Calculated properties

- CrNi3Al2 in Cmmm, on the lattice of CrRu3Al2: GGA-PBEsol density of electronic states g(E) within roughly 0.2 eV on either side of the Fermi level 0.640 states/eV per atom, spin polarization ratio near the Fermi energy 11.43 %, largest local magnetic moment (spin contribution) 2.783 μ_B, magnetocrystalline anisotropy K per atom (K > 0 for an easy axis) 0.003 meV/atom, MAE per unit volume (positive for easy-axis anisotropy) 0.037 MJ/m³, orbital magnetic moment of the most magnetic element -0.003 μ_B
- AuLi4 in I4/m: SevenNet-l3i5 (machine-learned potential) (remark: without LO-TO splitting) top zone-centre optical mode 390 cm^-1
- Hf2GeAs3 in P-4m2, tetragonal: r2SCAN meta-GGA V/N 18.6 A^3/atom
- FeCoPd6 in P4/mmm, tetragonal, pressurized to 5 GPa: DFT-LDA density of electronic states g(E) within roughly 0.2 eV on either side of the Fermi level 1.413 states/eV per atom, spin polarization ratio near the Fermi energy -59.06 %, largest local magnetic moment (spin contribution) 3.110 μ_B
- Nb3Ni4 in I4/mmm, tetragonal, ε_biax = -1.5% in the (110) plane: r2SCAN meta-GGA a-axis length 3.153 Å, length of lattice vector c 19.08 Å, density 8.995 g/cm^3, mean distance to the closest neighbouring atom 2.544 Å, minimum first-shell coordination distance d_min of Nb 2.540 Å, maximum distance from Nb to its first-shell neighbors 3.153 Å
- BiPTe2S4 in P1: TASK electron effective mass m* 1.01 mₑ
- TaWGe2Si2 in C2/m, monoclinic, pressurized to 2.5 GPa: HSE06 hybrid DFT density of electronic states g(E) within roughly 0.2 eV on either side of the Fermi level 0.186 states/eV per atom
- SnHg3S4 in Amm2: r2SCAN meta-GGA density of electronic states g(E) within roughly 0.4 eV on either side of the Fermi level 0.185 states/eV per atom
- Lu2AsO2 in I4/mmm, tetragonal: GGA-PBEsol elastic constant C33 151.7 GPa, elastic constant C44 12.91 GPa, polycrystalline Poisson's ratio ν (Hill average) 0.335
- MoCoSi in Pnma, orthorhombic: HSE06 hybrid DFT V/N 12.2 A^3/atom
- C16H8F6O6S2 in P-1, triclinic, pressurized to 0.5 GPa: N12 (remark: doubtful) hole effective mass (harmonic mean over directions) 3.279 mₑ
- CdHfPd2 in Fm-3m: BLYP theoretical electronic band gap 0.00 eV
- Hf2V6SiGe3 in C2: r²SCAN+rVV10 density of electronic states g(E) within roughly 0.4 eV on either side of the Fermi level 0.821 states/eV per atom
- In2B3N3P2 in I-4m2, tetragonal: MS-B86bl density of electronic states g(E) within roughly 0.2 eV on either side of the Fermi level 0.288 states/eV per atom
- Pb4Cd2Se3Te3 in Cm: r2SCAN meta-GGA hole effective mass (harmonic mean over directions) 0.218 mₑ
- Pd2GaPb3 in Fmm2: GGA-PBEsol bulk modulus 82 GPa
- SiCl4 in I-43m, cubic, pressurized to 1.5 GPa: QSGW theoretical electronic band gap 9.64 eV
- LiYRhSb in F-43m, cubic: HSE06 hybrid DFT minimum optical phonon frequency ω_min at the Γ point (imaginary modes negative) 133.8 cm^-1
- Li4MnVAs3O12 in P1: r2SCAN meta-GGA net magnetization 0.33 μB per atom
- C2F6Se in P21/m: PET-OMat-S+D3(BJ) (machine-learned potential) V/N 15.6 A^3/atom
- Zr2Ir in I4/mcm, tetragonal: r²SCAN+rVV10 (remark: doubtful: it includes the strain energy of another functional's geometry) ΔHf -0.75 eV per atom
- HfFeSb in P63mc, hexagonal: TM V/N 17.4 A^3/atom
- C6H14F2N2O10Sn2 in P-1, triclinic, pressurized to 3 GPa: r²SCAN+rVV10 maximum distance from O to its first-shell neighbors 1.270 Å, (V − V0)/V0 -8.877 %
- InAl3N3P in Cm, monoclinic: PET-OMat-S (machine-learned potential) bulk modulus 100 GPa
- Sn6SSeTe4 in P-3m1, trigonal, keeping the Ge6SSeTe4 lattice: HSE06 hybrid DFT (remark: doubtful: the k-points may have missed a band edge, or a crossing of bands) theoretical electronic band gap 0.22 eV
- C14H10Br4FeS9 in P-1, triclinic: HSE06+D3(BJ) V/N 15.6 A^3/atom [expt.: volume = 16.32 Å³/atom (296 K, diffraction)]
- Fe7Pd9 in I4/mmm, tetragonal, ε_biax = -0.5% in the (110) plane: MEAM (force field) (remark: not the ground state; doubtful: it relaxed to a cell whose proportions differ from the given one's by over 8%) V/N 13.7 A^3/atom
- HgZnSeTe in Pmn21, -1% uniaxial strain along [100]: r2SCAN meta-GGA V/N 28.5 A^3/atom
- Cs2YInI6 in P4/mmm, tetragonal: r2SCAN meta-GGA ΔHf -1.56 eV per atom
- CaTa2O6 in C2/m: r2SCAN meta-GGA electron effective mass m* 1.22 mₑ
- InAl3P3As in P3m1: HSE06 hybrid DFT (remark: doubtful: it includes the strain energy of another functional's geometry) ΔHf -0.58 eV per atom
- SrRhBr6 in R-3m, rhombohedral: r2SCAN meta-GGA density of electronic states g(E) within roughly 0.2 eV on either side of the Fermi level 0.722 states/eV per atom, spin polarization ratio near the Fermi energy -92.16 %, largest local magnetic moment (spin contribution) 0.513 μ_B